ZrSi2O6 (space group C2/c) / hybrid DFT (HSE06) / calculated bandgap energy 6.8 eV
Ba3MoN4 (space group Pbca), (210) surface plane / DFT (r2SCAN) / surface energy σ 0.7 J/m2
Sn5Se6 (space group C2/m), (10-1) surface plane / r2SCAN+rVV10 / surface energy σ 0.3 J/m2
Mg2Si (space group Fm-3m) / LAK / E_form -0.1 eV atom⁻¹; vs experimental value: formation enthalpy -67 kJ/mol
Zr2MnFe3 (space group R-3m), (02-21) surface plane / DFT (r2SCAN) / surface energy σ 2.3 J/m2
Ca4Bi2O (space group I4/mmm) / diffusion Monte Carlo on cohesion (with LDA's fixed nodes) / diffusion Monte Carlo cohesive energy 3.85 eV atom⁻¹
SrCa2O3 (space group P-3m1) / DFT (r2SCAN) / V/N 15 A^3/atom
Ba2NiZn (space group R3m) / r2SCAN+rVV10 / incompressibility 18 GPa